According to DFT-PBE, neutral v_Si in 3C-carborundum (periodic cell with 54 atoms) has a mean outward shift of the defect site's first shell of neighbours of 0.188 Å and a largest shift of a host atom of 0.188 Å.
At the WC level, the (112̄0) surface of C₂Si (P3m1) (8.8 Å thick) shows an electron affinity of 4.9 eV.
According to DFT (LDA), neutral Hᵢ in WMo₃S₇Te (P3m1) (vs. pure elements, 36 atoms/cell) (remark: doubtful: it includes the strain energy of another functional's geometry) has a defect formation energy of 0.5 eV.
At the DFT-PBEsol level, the (100) surface of rutile-type ZrO2 (P42/mnm) (9.8 Å film) shows a calculated band gap of 3.8 eV. Measurements on bulk ZrO2 (P21/c) find a band gap of 5.5 eV.
At the DFT-PBEsol level, BaSrF2I2 (R-3m) shows a volume of 32 Å³ per atom.
According to DFT-PBEsol, the (010) surface of tantalum niobium phosphide Ta₂NbP₃ (Amm2) (9.9 Å thick) (remark: doubtful: the cells may differ in a second way, such as a distortion that only some of them made, so their differences needn't come from the stated change) has a surface energy of 2.8 J/m².
According to vdW-DF-C09, the (101̄0) surface of gallium aluminum nitride Ga₅AlN₆ (P31m) (4.8 Å thick) has a calculated smallest direct gap of 1.435 eV.
According to vdW-DF-cx, CdI2-type platinum(IV) selenide has a density of states within about 0.4 eV of the Fermi level of 0.264 states/eV per atom.
At the LAK level, the tantalum niobium nitride Ta₄Nb₂N₃ (C2/m) shows a density of states within about 0.4 eV of the Fermi level of 0.355 states/eV per atom.
According to DFT-r2SCAN, neutral v_Sn in GeSi₂C₂Sn (P3m1) (periodic cell with 24 atoms) has a density of states within about 0.4 eV of the Fermi level of 0.223 states/eV per atom.
At the HSE03 level, Ag_Ca in calcium magnesium fluoride CaMgF₄ (P4/mmm) (1/4 substitution) (remark: doubtful: the cells may be in different spin or electronic states, so their differences needn't come from the stated change) shows a calculated widest gap near the Fermi level of 5.078 eV, a calculated gap between filled and empty levels of 1.809 eV and a largest spin moment on one atom of 0.708 μB.
At the BLYP level, orthorhombic MgSiN2 (Pna21) shows an energy of formation of -1.3 eV per atom.